First-principles data

We ran GGA-PBEsol on KF (space group Fm$\bar{3}$m) and found that its a-axis lattice constant is 5.292 Å, its crystallographic density D$_{x}$ is 2.603 g/cm³, its mean nearest-neighbour distance is 2.646 Å, its shortest center-to-vertex distance in the K coordination polyhedron is 2.646 Å and its distance from potassium to the furthest atom in its first coordination sphere is 2.646 Å. Measurements on it find a = 5.35 Å (single crystal) and a density of 2.524 g/cm³ (carobbiite, calculated from X-ray cell).

When SiC (space group P3m1) (under uniaxial strain of +1% in the [1$\bar{1}$00] direction) is calculated with GGA-PBEsol, the a-axis lattice constant is 3.105 Å, the unit-cell edge length c is 7.829 Å, the crystallographic density D$_{x}$ is 3.074 g/cm³, the mean nearest-neighbour distance is 1.799 Å, the shortest center-to-vertex distance in the Si coordination polyhedron is 1.887 Å and the distance from silicon to the furthest atom in its first coordination sphere is 1.914 Å. In the lab, unstrained SiC (α (hexagonal), P63mc) shows a density of 3.21 g/cm³.

When γ-ZrH is calculated with GGA-PBEsol, the a-axis lattice constant is 3.196 Å, the unit-cell edge length c is 4.976 Å, the crystallographic density D$_{x}$ is 6.024 g/cm³, the mean nearest-neighbour distance is 2.025 Å, the shortest center-to-vertex distance in the Zr coordination polyhedron is 2.025 Å and the distance from zirconium to the furthest atom in its first coordination sphere is 2.025 Å. Experimentally, it has a = 3.243, c = 4.948 Å (diffraction).

We ran GGA-PBEsol on InN (P = 1.5 GPa) and found that its a-axis lattice constant is 3.519 Å, its unit-cell edge length c is 5.682 Å, its crystallographic density D$_{x}$ is 7.022 g/cm³, its mean nearest-neighbour distance is 2.145 Å, its shortest center-to-vertex distance in the In coordination polyhedron is 2.145 Å and its distance from indium to the furthest atom in its first coordination sphere is 2.153 Å. As measured, InN (wurtzite, P63mc) at ambient pressure has a = 3.54 Å (298 K) and a density of 6810 kg/m³ (300 K).

We ran GGA-PBEsol on MAX-phase Ti$_{2}$CGe (P = 6 GPa) and found that its a-axis lattice constant is 3.018 Å, its unit-cell edge length c is 12.75 Å, its crystallographic density D$_{x}$ is 5.955 g/cm³, its mean nearest-neighbour distance is 2.236 Å, its shortest center-to-vertex distance in the Ge coordination polyhedron is 2.681 Å and its distance from germanium to the furthest atom in its first coordination sphere is 3.018 Å. As measured, Ti2CGe (H-phase, P63/mmc) at ambient pressure has a density of 5.64 g/cm³ (X-ray density, X-ray diffraction). As measured, Ti2CGe (MAX phase, P63/mmc) at ambient pressure has a = 3.07, c = 12.93 Å.

We ran r2SCAN meta-GGA on rhombohedral NaN$_{3}$ ((0001)-plane biaxial strain: +1.6%) and found that its a-axis lattice constant is 3.644 Å, its unit-cell edge length c is 15.17 Å, its crystallographic density D$_{x}$ is 1.856 g/cm³, its mean nearest-neighbour distance is 1.509 Å, its shortest center-to-vertex distance in the Na coordination polyhedron is 2.499 Å and its distance from sodium to the furthest atom in its first coordination sphere is 2.499 Å. In the lab, unstrained NaN3 (F5_1, trigonal, R-3m) shows a density of 1.846 g/cm³. In the lab, unstrained NaN3 (R-3m) shows a = 3.646, c = 15.223 Å (diffraction).

We ran GGA-PBEsol on Na$_{2}$Te (space group Fm$\bar{3}$m) (P = 2 GPa) and found that its a-axis lattice constant is 7.057 Å, its crystallographic density D$_{x}$ is 3.281 g/cm³, its mean nearest-neighbour distance is 3.056 Å, its shortest center-to-vertex distance in the Te coordination polyhedron is 3.056 Å, its distance from tellurium to the furthest atom in its first coordination sphere is 3.056 Å and its ΔV/V$_{0}$ is -7.961 %. Measurements on Na2Te (Fm-3m) at ambient pressure find a density of 2.9 g/cm³. Measurements on Na2Te (antifluorite, Fm-3m) at ambient pressure find a = 7.329 Å.

When AlBN$_{2}$ (space group P3m1) (under uniaxial strain of -2.25% in the [1$\bar{1}$00] direction) is calculated with GGA-PBEsol, the a-axis lattice constant is 2.808 Å, the unit-cell edge length c is 4.675 Å, the crystallographic density D$_{x}$ is 3.371 g/cm³, the mean nearest-neighbour distance is 1.626 Å, the shortest center-to-vertex distance in the N coordination polyhedron is 1.518 Å and the distance from nitrogen to the furthest atom in its first coordination sphere is 1.889 Å.

We ran GGA-PBEsol on fluorite-type PtSn2 (space group Fm-3m) and found that its a-axis lattice constant is 6.458 Å, its crystallographic density D$_{x}$ is 10.67 g/cm³, its mean nearest-neighbour distance is 2.796 Å, its shortest center-to-vertex distance in the Pt coordination polyhedron is 2.796 Å and its distance from platinum to the furthest atom in its first coordination sphere is 2.796 Å. In experiments on PtSn2 (Fm-3m), a = 6.43 Å (fluorite type (C1), 298 K).

We ran GGA-PBEsol on KRh$_{2}$P$_{2}$ (space group I4/mmm) and found that its a-axis lattice constant is 3.879 Å, its unit-cell edge length c is 12.91 Å, its crystallographic density D$_{x}$ is 5.245 g/cm³ and its mean nearest-neighbour distance is 2.530 Å. Measurements on it find a = 3.884 Å.

When B2 HfRu (space group Pm-3m) is calculated with GGA-PBEsol, the a-axis lattice constant is 3.209 Å, the crystallographic density D$_{x}$ is 14.05 g/cm³ and the mean nearest-neighbour distance is 2.779 Å. As measured, HfRu (Pm-3m) has a = 3.225 Å (diffraction).

We ran GGA-PBEsol on rocksalt ScN (space group Fm$\bar{3}$m) (P = 1.5 GPa) and found that its a-axis lattice constant is 4.462 Å, its crystallographic density D$_{x}$ is 4.408 g/cm³, its mean nearest-neighbour distance is 2.231 Å, its shortest center-to-vertex distance in the Sc coordination polyhedron is 2.231 Å, its distance from scandium to the furthest atom in its first coordination sphere is 2.231 Å and its ΔV/V$_{0}$ is -0.687 %. In experiments on ScN (B1, Fm-3m) at ambient pressure, the density is 4.21 g/cm³. In experiments on ScN (face-centred cubic, Fm-3m) at ambient pressure, a = 4.496 Å.

We ran GGA-PBEsol on CsLaS$_{2}$ (space group R$\bar{3}$m) and found that its a-axis lattice constant is 4.284 Å, its unit-cell edge length c is 23.79 Å, its crystallographic density D$_{x}$ is 4.425 g/cm³, its mean nearest-neighbour distance is 3.041 Å and its mean bond length at the Cs site for 6-fold coordination is 3.497 Å. Experimentally, CsLaS2 (R-3m) has a = 4.306, c = 24.08 Å (α-NaFeO2 type, X-ray diffraction).

We ran GGA-PBEsol on wurtzite ZnS (space group P63mc) (+0.75% biaxial strain in the (0001) plane) and found that its a-axis lattice constant is 3.809 Å, its unit-cell edge length c is 6.177 Å, its crystallographic density D$_{x}$ is 4.169 g/cm³, its mean nearest-neighbour distance is 2.325 Å, its shortest center-to-vertex distance in the Zn coordination polyhedron is 2.325 Å and its distance from zinc to the furthest atom in its first coordination sphere is 2.328 Å. Measurements on unstrained ZnS (wurtzite 2H, P63mc) find a density of 4.09 g/cm³ (X-ray density). Measurements on unstrained ZnS (wurtzite, P63mc) find a = 3.811, c = 6.234 Å (from (10-10) surface unit mesh, LEED intensity analysis).

When B3 BeS is calculated with GGA-PBEsol, the a-axis lattice constant is 4.837 Å, the crystallographic density D$_{x}$ is 2.411 g/cm³, the mean nearest-neighbour distance is 2.094 Å, the shortest center-to-vertex distance in the Be coordination polyhedron is 2.094 Å and the distance from beryllium to the furthest atom in its first coordination sphere is 2.094 Å. Measurements on BeS (F-43m) find a = 4.87 Å (zinc blende (B3), powder, 300 K, energy-dispersive x-ray diffraction) and a density of 2.36 g/cm³ (ZnS type).

When quartz (SiO$_{2}$) (space group P3$_{1}$21) is calculated with GGA-PBEsol, the a-axis lattice constant is 4.958 Å, the unit-cell edge length c is 5.453 Å, the crystallographic density D$_{x}$ is 2.578 g/cm³, the mean nearest-neighbour distance is 1.621 Å, the shortest center-to-vertex distance in the O coordination polyhedron is 1.621 Å and the distance from oxygen to the furthest atom in its first coordination sphere is 1.625 Å. In experiments on it, a = 4.913 Å (low quartz (α-quartz)) and the density is 2.65 g/cm³ (α-quartz (low quartz)).

We ran GGA-PBEsol on ZrNiSn half-Heusler and found that its a-axis lattice constant is 6.070 Å, its crystallographic density D$_{x}$ is 7.978 g/cm³, its mean nearest-neighbour distance is 2.628 Å and its mean bond length at the Zr site for 4-fold coordination is 2.628 Å. Experimentally, it has a = 6.11 Å (half-Heusler, MgAgAs type) and a density of 7.81 g/cm³ (MgAgAs type, X-ray density, X-ray powder diffraction).

We ran r2SCAN meta-GGA on SnSi3 (space group P3m1) (-0.8% biaxial strain in the (0001) plane) and found that its a-axis lattice constant is 3.993 Å, its unit-cell edge length c is 6.706 Å, its crystallographic density D$_{x}$ is 3.640 g/cm³, its mean nearest-neighbour distance is 2.414 Å, its shortest center-to-vertex distance in the Sn coordination polyhedron is 2.517 Å and its distance from tin to the furthest atom in its first coordination sphere is 2.603 Å.

When rocksalt ZrN (space group Fm$\bar{3}$m) is calculated with GGA-PBEsol, the a-axis lattice constant is 4.554 Å, the crystallographic density D$_{x}$ is 7.399 g/cm³, the mean nearest-neighbour distance is 2.277 Å, the shortest center-to-vertex distance in the Zr coordination polyhedron is 2.277 Å and the distance from zirconium to the furthest atom in its first coordination sphere is 2.277 Å. As measured, it has a = 4.577 Å (fcc) and a density of 7.35 g/cm³ (cubic, theoretical density).

When c-BN is calculated with GGA-PBEsol, the a-axis lattice constant is 3.607 Å, the crystallographic density D$_{x}$ is 3.512 g/cm³, the mean nearest-neighbour distance is 1.562 Å, the shortest center-to-vertex distance in the B coordination polyhedron is 1.562 Å and the distance from boron to the furthest atom in its first coordination sphere is 1.562 Å. When it is measured, a = 3.616 Å (zincblende, X-ray powder diffraction) and the density is 3.5 g/cm³ (cubic, approximate).

When BaAlGeH (space group P3m1) is calculated with GGA-PBEsol, the a-axis lattice constant is 4.330 Å, the unit-cell edge length c is 5.103 Å, the crystallographic density D$_{x}$ is 4.770 g/cm³, the mean nearest-neighbour distance is 2.148 Å, the shortest center-to-vertex distance in the H coordination polyhedron is 1.741 Å and the distance from hydrogen to the furthest atom in its first coordination sphere is 1.741 Å. In experiments on it, a = 4.345, c = 5.216 Å (300 K, diffraction).

When galena (PbS) (space group Fm$\bar{3}$m) is calculated with GGA-PBEsol, the a-axis lattice constant is 5.903 Å, the crystallographic density D$_{x}$ is 7.725 g/cm³, the mean nearest-neighbour distance is 2.952 Å and the mean bond length at the Pb site for 6-fold coordination is 2.952 Å. Experiment gives PbS (Fm-3m) a = 5.929 Å (cubic) and a density of 7.59 g/cm³ (galena).

When PbTiO$_{3}$ (space group P4mm) ((001)-plane biaxial strain: +2%) is calculated with GGA-PBEsol, the a-axis lattice constant is 3.949 Å, the unit-cell edge length c is 4.011 Å, the crystallographic density D$_{x}$ is 8.045 g/cm³, the mean nearest-neighbour distance is 2.019 Å, the shortest center-to-vertex distance in the Pb coordination polyhedron is 2.542 Å and the distance from lead to the furthest atom in its first coordination sphere is 2.817 Å. Experiment gives unstrained PbTiO3 (tetragonal perovskite, P4mm) a = 3.902, c = 4.156 Å (single crystal, 298 K, neutron diffraction) and a density of 7.97 g/cm³.

We ran GGA-PBEsol on O3-NaScO$_{2}$ (P = 2 GPa) and found that its a-axis lattice constant is 3.128 Å, its unit-cell edge length c is 16.05 Å, its crystallographic density D$_{x}$ is 3.661 g/cm³, its mean nearest-neighbour distance is 2.184 Å, its shortest center-to-vertex distance in the Na coordination polyhedron is 2.398 Å and its distance from sodium to the furthest atom in its first coordination sphere is 2.398 Å. In experiments on NaScO2 (R-3m) at ambient pressure, a = 3.166, c = 16.27 Å (diffraction).